{"compound": "rock-salt VC", "space_group": "Fm-3m", "method": "SCAN", "DOS near E_F (about ±0.2 eV) [states/eV per atom]": 0.539, "average band velocity magnitude at E_F [10⁵ m/s]": 4.906}
{"compound": "Sc₂InN₃", "space_group": "Immm", "method": "DFT-PBE", "static ε_r": 49}
{"compound": "NaCl-type silver(I) chloride", "system": "+3% biaxial strain in the (110) plane", "method": "vdW-DF", "atomic volume [Å³ per atom]": 25, "observed": "unstrained AgCl (Fm-3m): volume 21.33 Å³/atom (diffraction)"}
{"compound": "B2 iron monoaluminide", "system": "+1.6% biaxial strain in the (001) plane, other dimensions held", "method": "PET-OMat-S (machine-learned potential)", "total energy per atom referenced to zero strain [meV per atom]": 6.505, "average in-plane normal stress (+ tensile, − compressive) [GPa]": 5.297}
{"compound": "TiTa2NbO8", "space_group": "Imm2", "method": "DFT-PBEsol", "E_form [eV atom⁻¹]": -2.8}
{"compound": "ordered K₀.₂₅Li₀.₇₅H₂N", "space_group": "I4̄", "method": "vdW-DF-C09", "remark": "doubtful", "harmonic average of the effective mass of holes over crystal directions [m_e]": 5.138}
{"compound": "WVSe₄", "space_group": "Cmmm", "method": "DFT-HSE06", "max. atomic spin moment m_s [Bohr magnetons]": 1.700}
{"compound": "ScTaO4", "space_group": "P-4m2", "system": "on the lattice of YTaO4", "method": "HSEsol", "theoretical smallest valence-to-conduction band gap at the same k-point [eV]": 4.092}
{"compound": "TiReS2Te2", "space_group": "P3m1", "method": "DFT-PBEsol", "remark": "doubtful: it includes the strain energy of another functional's geometry", "E_form [eV atom⁻¹]": -0.5}
{"compound": "Na₂Au₄CdS₄", "space_group": "Ibam", "method": "PET-MAD-S 1.6 (machine-learned potential)", "Voigt–Reuss–Hill shear modulus [GPa]": 6.78, "modulus of elasticity (Hill average) [GPa]": 19.05, "Poisson's ratio (Voigt–Reuss–Hill average)": 0.405, "longitudinal sound speed in the polycrystalline material [km/s]": 2.427, "polycrystalline shear wave velocity [km/s]": 0.972, "θ_D^el [K]": 115.9}
{"compound": "Ru₅Mo", "space_group": "P3̄m1", "method": "WC", "atomic volume [Å³ per atom]": 14}
{"compound": "ordered Sn₀.₂₅Ge₀.₂₅Si₀.₅Se₂", "space_group": "P3", "method": "DFT-PBE", "E_form [eV atom⁻¹]": -0.1}
{"compound": "ordered In₀.₅Ga₀.₅S₀.₂₅Se₀.₇₅", "space_group": "P3m1", "system": "-3% biaxial strain in the (0001) plane", "method": "MACE-MPA-0+D3(BJ) (machine-learned potential)", "atomic volume [Å³ per atom]": 26}
{"compound": "α-quartz silicon dioxide", "system": "-2% biaxial strain in the (0001) plane", "method": "revPBE", "atomic volume [Å³ per atom]": 13, "observed": "unstrained SiO2 (P3221): volume 13.03 Å³/atom (diffraction)"}
{"compound": "Pb2HfTiO6", "space_group": "P4mm", "system": "+2% biaxial strain in the (001) plane", "method": "DFT-PBEsol", "a-axis lattice constant [angstrom]": 5.736, "lattice constant c [angstrom]": 4.109, "calculated density [g cm⁻³]": 9.048, "avg. NN distance r_NN [angstrom]": 2.056, "min. Ti–1NN distance [angstrom]": 1.760, "maximum distance from Ti to its first-shell neighbors [angstrom]": 1.995}
{"compound": "MgFeO₂", "space_group": "R3̄m", "system": "-1.6% biaxial strain in the (0001) plane", "method": "DFT-PBE", "theoretical E_gap [eV]": 0.0}